{"compound": "AuNiSi2", "space_group": "No. 31", "method": "PET-OMat-S (machine-learned potential)", "formation energy per atom [eV atom⁻¹]": -0.09}
{"compound": "orthorhombic PtSi", "method": "r2SCAN", "remark": "doubtful: it includes the strain energy of another functional's geometry", "formation energy per atom [eV atom⁻¹]": -0.66, "expt.": "formation enthalpy -120 kJ/mol (298.15 K)"}
{"compound": "ordered W0.5Mo0.5Se2", "space_group": "No. 31", "method": "LDA", "formation energy per atom [eV atom⁻¹]": -0.56}
{"compound": "Ga4B2N3As3", "space_group": "No. 8", "method": "MS2", "remark": "doubtful: it includes the strain energy of another functional's geometry", "formation energy per atom [eV atom⁻¹]": 0.02}
{"compound": "Y4As2S3", "space_group": "No. 187", "method": "LDA", "formation energy per atom [eV atom⁻¹]": -1.72}
{"compound": "PtCo", "space_group": "No. 194", "system": "FM state", "method": "PBEsol", "formation energy per atom [eV atom⁻¹]": -0.02, "expt.": "PtCo (P4/mmm): formation enthalpy -25 kJ/mol, or -0.13 eV/atom (thermochemical compilation)"}
{"compound": "ordered MoS0.25Se0.75Te", "space_group": "No. 156", "method": "LDA", "formation energy per atom [eV atom⁻¹]": -0.45}
{"compound": "In4SbAs3", "space_group": "Cmmm", "method": "SevenNet-l3i5 (machine-learned potential)", "formation energy per atom [eV atom⁻¹]": -0.03}
{"compound": "HgMg2S3", "space_group": "No. 156", "method": "MACE-MPA-0 (machine-learned potential)", "formation energy per atom [eV atom⁻¹]": -0.98}
{"compound": "ordered In0.5Ga0.5S0.5Se0.5", "space_group": "No. 187", "method": "LDA", "remark": "doubtful: it includes the strain energy of another functional's geometry", "formation energy per atom [eV atom⁻¹]": -0.56}
{"compound": "ordered In0.75Ga0.25Sb", "space_group": "No. 8", "method": "r2SCAN", "formation energy per atom [eV atom⁻¹]": -0.21}
{"compound": "Al8Co4Tb", "space_group": "No. 139", "method": "PBE", "formation energy per atom [eV atom⁻¹]": -0.51}